compound, symmetry, system, functional, remark, result, lab value
TcCuO4, "P3121, trigonal", -, r2SCAN+U, -, enthalpy of formation -1.4 eV/atom, -
CdCu2O4, "I41/amd, tetragonal", -, r2SCAN+U, -, enthalpy of formation -0.8 eV/atom, -
ScBiSe2, "R-3m, rhombohedral", -, r2SCAN+rVV10, -, enthalpy of formation -1.2 eV/atom, -
apatite calcium fluoride phosphate, -, -, HSE06 hybrid DFT, -, calculated min. direct gap 7.53 eV, -
Re2KCs3N6, "Aem2, orthorhombic", -, r2SCAN meta-GGA, -, enthalpy of formation -0.5 eV/atom, -
Ni6SbO8, "Fm-3m, cubic", (100) surface, r2SCAN meta-GGA, -, surface energy 0.4 J/m^2, -
anti-ThCr2Si2-type BiLa2O2, -, -, r2SCAN meta-GGA, -, enthalpy of formation -2.9 eV/atom, -
Zn3Ca2Ba2As3F5, "P4/nmm, tetragonal", (118) surface, r2SCAN meta-GGA, -, surface energy 0.7 J/m^2, -
In6AsP5, P31m, -, G0W0@r2SCAN (with r2SCAN's spin-orbit coupling added), -, calculated lowest direct energy gap at the G0W0 level including spin–orbit interaction 1.28 eV; calculated G₀W₀+SOC gap difference E_g(direct) − E_g(fundamental) 0.00 eV, -
Ga4InZn3Cd2As5S5, "Pm, monoclinic", -, r2SCAN meta-GGA, -, atomic volume 23 Å³/atom, -
SnMn2S4, "Cmmm, orthorhombic", -, r2SCAN meta-GGA, without scattering by spins, "lattice contribution to the thermal conductivity along a at 300 K (Boltzmann transport, r2SCAN functional) 2.16 W m-1 K-1; b-axis lattice thermal conductivity at 300 K from the Boltzmann transport equation with r2SCAN 2.19 W m-1 K-1; κ_L along c at 300 K (r2SCAN-BTE) 3.80 W m-1 K-1; average lattice thermal conductivity κ_L at 300 K without isotope scattering (Boltzmann transport equation, r2SCAN) 2.73 W m-1 K-1; largest principal value of the r2SCAN BTE lattice thermal conductivity tensor at 300 K 3.80 W m-1 K-1", -
pyrite-type magnesium ditelluride, -, (210) surface, r2SCAN+rVV10, -, surface energy 0.5 J/m^2, -
spinel Ni3O4, -, -, r2SCAN meta-GGA, -, total magnetic moment per atom 0.0 μB per atom, -
Tc (technetium), "P63/mmc, hexagonal", (10-11) surface, r2SCAN meta-GGA, -, vacuum work function 4.5 eV, -
Ca2CdAs2, Cmc21, -, HSE06 hybrid DFT, -, calculated min. direct gap 1.55 eV; ρ_calc 4.43 g/cm3; signed distance to the hull of all other phases (positive above) -48 meV per atom, band gap = 1.0 eV (UV/vis absorption)
UNi3, P63/mmc, -, r2SCAN meta-GGA, -, atomic volume 14 Å³/atom, -
In3SbTe2 (IST), "Immm, orthorhombic", -, "r2SCAN, from the Fermi surface", -, ⟨ħω_p⟩ 5.66 eV, -
Ba3SiO5, I4/mcm, -, first-order quasi-harmonic phonons in HSE06 (with r2SCAN's k-mesh correction), -, absolute ratio of negative- to positive-Grüneisen mode contributions to thermal expansion at 300 K (HSE06) 0.00 %, -
Mg2ZnO3, P-3m1, "temperature: 300, mass of: Zn, mass: 24.3", "Boltzmann equation in r2SCAN, with Zn's mass set to 24.3", -, "κ_l,avg (300 K, BTE, r2SCAN, mass of one element modified) 23.87 W m-1 K-1; largest eigenvalue of κ_lat (r2SCAN, phonon BTE, T = 300 K, one element's mass altered) 25.34 W m-1 K-1; lowest directional κ_L at 300 K (r2SCAN, phonon BTE, mass of one element altered) 20.92 W m-1 K-1; ratio of maximum to minimum directional lattice thermal conductivity at 300 K from the Boltzmann transport equation with r2SCAN and an altered atomic mass for one element 1.21; mean phonon thermal conductivity of the isotopically pure crystal at 300 K from the Boltzmann transport equation in r2SCAN, with the mass of one element altered 25.22 W m-1 K-1; average frequency-normalised phonon broadening at 300 K from Boltzmann transport in r2SCAN with a modified mass for one element 1.33 %", -
CaTl4Te3, "I4/mcm, tetragonal", -, HSE06 hybrid DFT, -, calculated band gap E_g 0.5 eV, -
Au3Rb4Br, "P4/mmm, tetragonal", -, "PBEsol, with HSE06's band energies", -, "acoustic-phonon contribution to the hole resistivity, to the nearest 5% 0.00 %; hole transport relaxation time τ_h 12 fs; c-axis hole mobility (tetragonal, trigonal or hexagonal crystal) 49 cm2/V·s; μ_h (best axis, full matrix elements) 87 cm2/V·s; magnitude of the thermoelectric power α for hole doping of 10¹⁸ cm⁻³ within that model 330 uV/K; hole DOS effective mass from the HSE06 band structure 0.27 m_e", -
KCuO2 (potassium cuprate(III)), "P4/mbm, tetragonal", temperature: 300, Boltzmann equation in r2SCAN+U, -, "r2SCAN+U BTE lattice thermal conductivity κ_lat at 300 K, averaged over x, y and z 12.46 W m-1 K-1; lattice thermal conductivity along the least conductive direction at 300 K (r2SCAN+U) 3.13 W m-1 K-1; r2SCAN+U anisotropy ratio (max/min) of the lattice thermal conductivity at 300 K 10.0; mode-averaged phonon linewidth normalized by frequency at 300 K in r2SCAN with a Hubbard U correction 2.9 %; relative contribution of phonon coherences to the lattice thermal conductivity at 300 K (BTE, r2SCAN+U) 2.33 %", -
RhCo3O6, "R3, rhombohedral", -, r2SCAN meta-GGA, -, ρ_calc 6.97 g/cm3; signed distance to the hull of all other phases (positive above) 45 meV per atom; cohesive energy per atom 4.86 eV/atom, -
AgCuAsP3, "P21, monoclinic", -, r2SCAN+rVV10, -, enthalpy of formation 0.0 eV/atom, -